Simulation summary

r2SCAN run on BaSrIn₂Se₅ (Pna2₁, #33) finished: calculated minimum vertical gap between the valence and conduction bands = 1.91 eV
r2SCAN+rVV10 run on BiOSe₂ (P-1, #2), without spin polarization finished: calculated minimum vertical gap between the valence and conduction bands = 1.31 eV
HSE06 run on MnAlSiPS3 (P3m1) finished: calculated minimum vertical gap between the valence and conduction bands = 2.02 eV
HSE06 run on NaCaSb (F-43m, #216) finished: calculated minimum vertical gap between the valence and conduction bands = 2.47 eV
r2SCANh run on MgAl2S4 (R-3m) finished: calculated minimum vertical gap between the valence and conduction bands = 3.34 eV, mass density = 2.33 g cm⁻³, energy above the convex hull of competing phases = 29 meV atom⁻¹ [experiment: MgAl2S4 (Pnma): band gap 4.33 eV (single crystal, 13 K, optical absorption)]
HSE06 run on Cu2FeF6 (C2/c) finished: calculated minimum vertical gap between the valence and conduction bands = 2.11 eV, mass density = 3.39 g cm⁻³
r2SCANh run on strontium monoxide (SrO) (Pm-3m, #221) finished: calculated minimum vertical gap between the valence and conduction bands = 4.19 eV, mass density = 5.80 g cm⁻³, energy above the convex hull of competing phases = 381 meV atom⁻¹ [experiment: SrO (NaCl structure, Fm-3m): smallest direct gap 5.79 eV (2 K, at X); SrO (cubic, Fm-3m): density 5.1 g/cm³ (298 K)]
r2SCAN+rVV10 run on TiVNO₇ (Pna2₁, #33) finished: calculated minimum vertical gap between the valence and conduction bands = 2.44 eV
r2SCAN+rVV10 run on Pb₂ZrO₅ (P2₁, #4) finished: calculated minimum vertical gap between the valence and conduction bands = 1.40 eV
r2SCAN+U+rVV10 run on CoSbO3 (R-3) finished: calculated minimum vertical gap between the valence and conduction bands = 2.50 eV
r2SCAN run on MgZn2CoTe4 (I-42m) finished: calculated minimum vertical gap between the valence and conduction bands = 1.29 eV
r2SCAN+rVV10 run on Ni₃GeS₅ (P2₁/m, #11) finished: calculated minimum vertical gap between the valence and conduction bands = 0.59 eV